compound & space group & system & theory & theoretical bandgap energy [eV] & experimental value \\
\hline
CSbZr$_6$ & No. 148 & - & LDA & 0.00 & - \\
Al$_3$CoRh$_2$ & No. 123 & - & r²SCAN+SOC & 0.00 & - \\
C$_6$H$_4$Br$_2$O$_2$Se & No. 7 & at a pressure of 0.5 GPa & r²SCAN+D3(BJ)-ATM & 3.11 & - \\
RuTa & No. 123 & at a pressure of 8 GPa & r2SCAN & 0.00 & - \\
N$_2$OTaY & No. 99 & - & HSE06 & 2.40 & N2OTaY (alloy, Pnma): band gap 2.1 eV (diffuse reflectance) \\
Au$_3$InSb$_2$ & No. 63 & under uniaxial strain of +2% in the [100] direction, other dimensions fixed & SCAN & 0.00 & - \\
As$_3$Na$_2$Pb$_4$Rb$_2$Sb & No. 8 & +2% (001) biaxial strain, out-of-plane dimension fixed & MS0 & 0.31 & - \\
C5H4N2O2 & P21/m & at 3 GPa & HSE06+D3(BJ) & 4.23 & - \\
Mo$_3$Pd$_2$ & No. 139 & - & r2SCAN & 0.00 & - \\
Ca$_3$Se$_4$Sn & No. 123 & - & HSE06 & 0.77 & - \\
O$_9$Pb$_3$SnTi$_2$ & No. 8 & under uniaxial strain of -4.5% in the [001] direction & HSEsol & 3.42 & - \\
ScTe$_3$Tl & No. 36 & fixed ScInTe$_3$ cell & TASK & 0.21 & - \\
Au$_3$Cu & No. 11 & - & PBEsol & 0.00 & Au3Cu (ordered L1_2, Pm-3m): band gap 0 eV (metallic, no gap) \\
CO$_2$ & No. 136 & - & HSE06+D3 & 8.32 & - \\
Ru & - & biaxial ε$_∥$ = +1.6%, (0001) plane & r2SCAN & 0.00 & unstrained Ru (P63/mmc): band gap 0 eV (a metal, no gap) \\
AuIn$_5$Sc & No. 123 & under uniaxial strain of -3% in the [001] direction, other dimensions fixed & HSE06 & 0.00 & - \\
NbO$_8$TaY$_2$ & No. 30 & at a pressure of 12 GPa & PBE0@PBE & 5.83 & - \\
InN$_3$ScY & No. 44 & under uniaxial strain of +1.5% in the [001] direction, other dimensions fixed & MS2 & 1.40 & - \\
Al$_3$Cu$_2$RhSc$_3$ & No. 189 & - & HSE06 & 0.00 & - \\
C12H8AgN5O3 & C2 & at 4 GPa & LDA & 1.24 & - \\
Al$_2$N$_2$NbW$_3$ & No. 156 & fixed Ti$_3$NbAl$_2$N$_2$ cell & rSCAN & 0.00 & - \\
LiMgPdSn-type CoFeGaMn & - & biaxial ε$_∥$ = +1.5%, (001) plane & LAK & 0.00 & - \\
PtS$_3$Se$_3$Sn$_2$ & No. 156 & biaxial ε$_∥$ = -1.6%, (0001) plane & LDA & 0.31 & - \\
As$_4$CaMg$_5$ & No. 164 & biaxial ε$_∥$ = -1%, (0001) plane & HSEsol & 1.71 & - \\